Néel temperature, by material and method

melilite-type Ca2CoSi2O7
- calculated, r2SCAN+U: 6.7 K
- expt.: 5.7 K
- expt.: 6 K

double perovskite Sr2CuWO6
- calculated, r2SCAN: 34 K
- expt.: 24 K (by muon spin rotation, on a polycrystal)

NiTe2O5 (Pnma)
- calculated, r2SCAN+U: 18 K
- expt.: 30 K

monoclinic MnGa2S4
- calculated, r2SCAN: 32 K
- expt.: 23.5 K (alpha, monoclinic)